DFT results

crystal, symmetry, system, method, result, lab value
BaCrOF₄, "Fdd2, no. 43", -, PBE+U, cell length a 7.987 Å; lattice parameter b 27.70 Å; cell length c 7.513 Å, -
ZrTiSi2O8, Pm, -, GGA-PBEsol, cell length a 5.067 Å; lattice parameter b 5.771 Å; cell length c 7.729 Å; D_calc 2.375 g cm⁻³; ⟨d_NN⟩ 1.694 Å; cell angle beta (conventional cell) 90.22 deg, -
α-Si3N4, P31c, -, LDA, cell length a 7.724 Å; cell length c 5.599 Å; D_calc 3.221 g cm⁻³; ⟨d_NN⟩ 1.721 Å; shortest interatomic distance involving Si 1.715 Å, "a = 7.748, c = 5.618 Å (hexagonal, 298 K, hexagonal form with the longer c axis), density = 3.1884 g/cm³ (α)"
FePt₂Ni, "P4/mmm, no. 123", uniaxially strained by -2.4% along [001], GGA-PBE, cell length a 2.743 Å; cell length c 7.225 Å; D_calc 15.42 g cm⁻³; ⟨d_NN⟩ 2.648 Å; minimum first-shell distance around Ni 2.646 Å; maximum distance from Ni to its first-shell neighbors 2.743 Å, "unstrained FePt2Ni (ferronickelplatinum, P4/mmm): a = 3.871, c = 3.635 Å, density = 15.39 g/cm³"
Hf2ZrRuN4, Pmmm, -1.6% biaxial strain in the (001) plane, r²SCAN, cell length a 3.160 Å; lattice parameter b 4.463 Å; cell length c 6.272 Å; D_calc 11.36 g cm⁻³; ⟨d_NN⟩ 2.204 Å; minimum first-shell distance around Zr 2.232 Å, -
indium mononitride, "F4̄3m, no. 216", -, GGA-PBEsol, cell length a 4.978 Å; D_calc 6.937 g cm⁻³; ⟨d_NN⟩ 2.156 Å, "a = 4.98 Å (3C, 298 K), density = 6.97 g/cm³ (cubic, X-ray)"
CuIn, "P3m1, no. 156", -, GGA-PBEsol, cell length a 3.109 Å; cell length c 8.575 Å; D_calc 8.254 g cm⁻³; ⟨d_NN⟩ 2.590 Å; shortest interatomic distance involving Cu 2.449 Å, -
NbW₃Se₈, "Pmm2, no. 25", uniaxially strained by -1% along [100], r²SCAN+D3(BJ), cell length a 3.306 Å; lattice parameter b 12.96 Å; cell length c 5.799 Å; D_calc 8.533 g cm⁻³; ⟨d_NN⟩ 2.534 Å; minimum first-shell distance around Se 2.525 Å, -
Ni₃Ge₂Si₃As₆, "I4̄3m, no. 217", -, GGA-PBE, cell length a 10.05 Å, -
1T-niobium(IV) telluride, "P3̄m1, no. 164", -, PBE+D3(BJ), cell length a 3.634 Å; cell length c 6.585 Å; D_calc 7.676 g cm⁻³; ⟨d_NN⟩ 2.789 Å; minimum first-shell distance around Te 2.789 Å; maximum distance from Te to its first-shell neighbors 2.789 Å, NbTe2 (C2/m): density = 7.6 g/cm³; NbTe2 (P-3m1): a = 3.66 Å (nanostructure)
ordered W₀.₅Mo₀.₅Te₂, "Pm, no. 6", ε_biax = +2% in the (001) plane, PBE+D3(BJ), cell length a 6.423 Å; lattice parameter b 3.545 Å; cell length c 13.07 Å; D_calc 8.836 g cm⁻³; ⟨d_NN⟩ 2.736 Å; minimum first-shell distance around Te 2.692 Å, -
ZnB₄Ge, "Pmmm, no. 47", at p = 3 GPa, GGA-PBEsol, cell length a 3.031 Å; lattice parameter b 3.494 Å; cell length c 5.263 Å; D_calc 5.400 g cm⁻³; ⟨d_NN⟩ 1.983 Å; minimum first-shell distance around Zn 2.467 Å, -
In2GaAlO6, R3, -3% biaxial strain in the (0001) plane, GGA-PBEsol, cell length a 5.053 Å; cell length c 13.94 Å; D_calc 6.826 g cm⁻³; ⟨d_NN⟩ 1.930 Å; minimum first-shell distance around Al 1.866 Å; maximum distance from Al to its first-shell neighbors 1.968 Å, -
beta-zirconium monosilicide, "Cmcm, no. 63", ε_biax = -1.5% in the (010) plane, GGA-PBE, cell length a 3.718 Å; lattice parameter b 10.02 Å; cell length c 3.709 Å; D_calc 5.734 g cm⁻³; ⟨d_NN⟩ 2.572 Å; minimum first-shell distance around Zr 2.712 Å, "ZrSi (Cmcm): a = 3.764, b = 9.917, c = 3.748 Å (diffraction, on the paper's own axes); unstrained ZrSi (FeB type, Pnma): density = 5.66 g/cm³"
ScAl3C3, P63/mmc, +1.5% biaxial strain in the (0001) plane, r²SCAN, cell length a 3.396 Å; cell length c 16.62 Å; D_calc 3.239 g cm⁻³; ⟨d_NN⟩ 2.076 Å; minimum first-shell distance around C 1.961 Å; maximum distance from C to its first-shell neighbors 2.082 Å, "unstrained ScAl3C3 (P63/mmc): a = 3.355, c = 16.776 Å"
ordered WSe₁.₇₅Te₀.₂₅, "P3m1, no. 156", ε_biax = -3% in the (0001) plane, PBE+D3(BJ), cell length a 3.207 Å; cell length c 26.14 Å; D_calc 10.10 g cm⁻³; ⟨d_NN⟩ 2.537 Å; minimum first-shell distance around Te 2.700 Å; maximum distance from Te to its first-shell neighbors 2.700 Å, -
Pt6ZnSn, P4/mmm, +2.4% uniaxial strain along [001], GGA-PBE, cell length a 5.600 Å; cell length c 4.093 Å; D_calc 17.52 g cm⁻³; ⟨d_NN⟩ 2.775 Å; minimum first-shell distance around Sn 2.800 Å; maximum distance from Sn to its first-shell neighbors 2.872 Å, -
Ru3CoAl6, P3m1, +1% uniaxial strain along [1-100], GGA-PBEsol, cell length a 4.154 Å; cell length c 10.02 Å; D_calc 5.856 g cm⁻³; ⟨d_NN⟩ 2.469 Å; minimum first-shell distance around Ru 2.459 Å; maximum distance from Ru to its first-shell neighbors 2.863 Å, -
Cd2SeTe, R3m, +3% biaxial strain in the (0001) plane, GGA-PBEsol, cell length a 4.584 Å; cell length c 21.25 Å; D_calc 5.558 g cm⁻³; ⟨d_NN⟩ 2.707 Å; minimum first-shell distance around Te 2.808 Å; maximum distance from Te to its first-shell neighbors 2.817 Å, -
GeSi2N4, Pm, -0.8% uniaxial strain along [100], GGA-PBEsol, cell length a 7.701 Å; lattice parameter b 2.969 Å; cell length c 7.773 Å; D_calc 3.970 g cm⁻³; ⟨d_NN⟩ 1.753 Å; minimum first-shell distance around N 1.723 Å, -
VNCl, Cmmm, at 6 GPa, GGA-PBE, cell length a 6.274 Å; lattice parameter b 8.557 Å; cell length c 2.955 Å; D_calc 4.203 g cm⁻³; ⟨d_NN⟩ 2.042 Å, -
LuGaO₃, "I4/mcm, no. 140", -, GGA-PBE, cell length a 5.383 Å; cell length c 7.564 Å; D_calc 8.869 g cm⁻³; ⟨d_NN⟩ 2.014 Å, LuGaO3 (phase not stated): density = 8.8 g/cm³
AgIn₃, "Cmmm, no. 65", -, r²SCAN, cell length a 6.219 Å; lattice parameter b 8.833 Å; cell length c 3.417 Å; D_calc 8.004 g cm⁻³; ⟨d_NN⟩ 3.110 Å, -
Ru₂Cu₃, "R3̄m, no. 166", ε_biax = -1.5% in the (0001) plane, GGA-PBEsol, cell length a 2.586 Å; cell length c 31.62 Å; D_calc 10.68 g cm⁻³; ⟨d_NN⟩ 2.539 Å; minimum first-shell distance around Ru 2.572 Å; maximum distance from Ru to its first-shell neighbors 2.656 Å, -